DFT results

formula  space group  case  measured  functional  remark  maximum zone-center phonon frequency (no LO-TO splitting) [cm-1]
AlBN2  P-4m2  -  -  r²SCAN  without LO-TO splitting  953
Y$_2$S$_2$Te  Immm  -  -  r²SCAN  without LO-TO splitting  308
P$_3$Cl  Cmc2$_1$  -  -  vdW-DF3-opt2  without LO-TO splitting  456
Sc$_2$SnSe$_4$  Fd$\bar{3}$m  -  -  r²SCAN  without LO-TO splitting  272
Ca$_3$VN$_3$  Cmcm  -  -  GGA-PBEsol  without LO-TO splitting  772
Rb$_2$ZrCl$_4$Br$_2$  I4/m  -  -  HSE  without LO-TO splitting  306
ordered Al$_{0.5}$In$_{0.5}$P$_{0.75}$As$_{0.25}$  P3m1  -  -  MACE-MPA-0 (machine-learned potential)  without LO-TO splitting  415
Ta$_4$SnC$_2$P  P$\bar{6}$m2  -  -  HSEsol  without LO-TO splitting  684
zirconium trisulfide  P2$_1$/m  [100] axis strained uniaxially by +1.5%  unstrained ZrS3 (P21/m): highest zone-centre phonon = 530 cm⁻¹ (Raman)  MACE-MPA-0+D3(BJ) (machine-learned potential)  without LO-TO splitting  494
Cs$_3$Ag$_3$P$_2$  R$\bar{3}$m  -  -  r²SCAN  without LO-TO splitting  299
ordered Sn$_{0.2}$Ge$_{0.8}$Se$_{0.8}$Te$_{0.2}$  R3m  +0.75% biaxial strain parallel to (0001)  -  r²SCAN  without LO-TO splitting  199
Ga2O3  P63/mmc  -  Ga2O3 (β, C2/m): highest zone-centre phonon = 766.7 cm⁻¹ (298 K, Ag(10), highest Raman-active mode)  GGA-PBEsol  without LO-TO splitting  689
NiAs-type chromium(II) selenide  -  -  -  r²SCAN  not the ground state; without LO-TO splitting  246
BaMgIn3  I-4m2  -  -  r²SCAN  without LO-TO splitting  192
V2B3  Cmcm  +2% uniaxial strain along [100]  -  r²SCAN  without LO-TO splitting  938
ZnSe  R3m  on the lattice of ZnS  unstrained ZnSe (zinc blende, F-43m): highest zone-centre phonon = 205 cm⁻¹ (powder, 300 K, Raman scattering)  GGA-PBEsol  without LO-TO splitting  291
Ra$_2$LaMoO$_6$  Fm$\bar{3}$m  -  -  GGA-PBEsol  without LO-TO splitting  752
NiCuIn$_4$  P4/mmm  P = 3 GPa  -  PET-MAD-S 1.6 (machine-learned potential)  without LO-TO splitting  198
KCuCl$_2$  I$\bar{4}$2d  -  -  r²SCAN  without LO-TO splitting  263
Zr$_2$CoRh  P4/mmm  -  -  HSE  without LO-TO splitting  239
ZnCdSn3O8  Cm  -  -  GGA-PBEsol  without LO-TO splitting  648
Na4AgI5  Immm  -  -  r²SCAN  without LO-TO splitting  164
NiPtPd$_8$Bi$_2$  C2/m  P = 4.5 GPa  -  GGA-PBEsol  without LO-TO splitting  216
ordered Mg$_{0.75}$Cd$_{0.25}$S$_{0.25}$Se$_{0.25}$Te$_{0.5}$  Cm  -  -  PET-MAD-S 1.6 (machine-learned potential)  without LO-TO splitting  314